Calculated properties

[r²SCAN, at 300 K with vibrations] BeGaBO4 (space group I-4): vibrationally corrected r²SCAN volume at room temperature = 8.85 Å^3/atom
[r²SCAN, at 300 K with vibrations] V2CrGa (space group F-43m): vibrationally corrected r²SCAN volume at room temperature = 14.13 Å^3/atom
[r²SCAN, at 300 K with vibrations] AlB2-type MnB2: vibrationally corrected r²SCAN volume at room temperature = 7.99 Å^3/atom; vs expt.: volume 7.93 Å³/atom (diffraction)
[r²SCAN, at 300 K with vibrations] RhTaO4 (space group I41md): vibrationally corrected r²SCAN volume at room temperature = 11.29 Å^3/atom
[r²SCAN, at 300 K with vibrations] perovskite SmScO3: vibrationally corrected r²SCAN volume at room temperature = 12.81 Å^3/atom; vs expt.: volume 12.70 Å³/atom (diffraction)
[r²SCAN, at 300 K with vibrations] TiVCrAl (space group F-43m): vibrationally corrected r²SCAN volume at room temperature = 15.27 Å^3/atom
[r²SCAN, at 300 K with vibrations] AlRhO3 (space group C2/m): vibrationally corrected r²SCAN volume at room temperature = 10.64 Å^3/atom
[r²SCAN, at 300 K with vibrations] Li6BeO4 (space group C2/c): vibrationally corrected r²SCAN volume at room temperature = 8.12 Å^3/atom
[r²SCAN, at 300 K with vibrations] FeAl3N4 (space group P63mc): vibrationally corrected r²SCAN volume at room temperature = 10.82 Å^3/atom
[r²SCAN, at 300 K with vibrations] B21O24N5 (space group C2): vibrationally corrected r²SCAN volume at room temperature = 17.33 Å^3/atom
[r²SCAN, at 300 K with vibrations] Mn2GaCr3Se8 (space group R-3m): vibrationally corrected r²SCAN volume at room temperature = 21.97 Å^3/atom
[r²SCAN, at 300 K with vibrations] ScSbO4 (space group Cmmm): vibrationally corrected r²SCAN volume at room temperature = 11.96 Å^3/atom